Calculated properties

Sn2S3Se in P-1 was studied in r2SCAN+D3(BJ), where its volume per atom equals 24 Å^3/atom.
Ga3AlSe2S2 in P3m1 (+2.4% uniaxial strain along [1-100]) was studied in HSE06+D3, where its volume per atom equals 24 Å^3/atom.
Within r²SCAN, AuRhS2 in P2/c is found to have a volume per atom of 19 Å^3/atom.
Na3Sc3Ga2N6 in P-6 was studied in SevenNet-l3i5 (machine-learned potential), where its volume per atom equals 14 Å^3/atom.
W3Pd2 in I4/mmm (+2% equibiaxial strain in (110)) was studied in HSE06, where its volume per atom equals 15 Å^3/atom.
Within LDA, C2N4O4S3 in C2/c is found to have a volume per atom of 14 Å^3/atom. Experimentally, C2N4O4S3 (C2/c) has a volume of 15.61 Å³/atom (293 K, diffraction).
InNi3Sn3 in Cm was studied in GGA-PBEsol, where its volume per atom equals 17 Å^3/atom.
Ti2TaCr in P4/mmm was studied in r²SCAN, where its volume per atom equals 16 Å^3/atom.
Within GGA-PBEsol, Mg3CdPbO6 in R3m is found to have a volume per atom of 14 Å^3/atom.
Fe3Co4Ni5 in P4/mmm was studied in EAM (force field), where its volume per atom equals 11 Å^3/atom.
Cu2Cr3SbS8 in R-3m was studied in r²SCAN, where its volume per atom equals 18 Å^3/atom.
scheelite-type strontium molybdate in I41/a was studied in GGA-PBEsol, where its volume per atom equals 14 Å^3/atom. Experiment gives it a volume of 14.55 Å³/atom (diffraction).
Within GGA-PBEsol, Cr3Si-type V3Pt (pressure: 3 GPa) is found to have a volume per atom of 13 Å^3/atom. Experiment gives V3Pt (Pm-3n) at ambient pressure a volume of 13.95 Å³/atom (diffraction).
HfCuGa2 in Cmcm was studied in LDA, where its volume per atom equals 15 Å^3/atom.
Within GFN1-xTB (tight binding), Bi3SbSeTe5 in R3m is found to have a volume per atom of 29 Å^3/atom.
Within vdW-DF-cx, Pb3CdS2Se2 in R3m (-1.5% equibiaxial strain in (11-20)) is found to have a volume per atom of 26 Å^3/atom.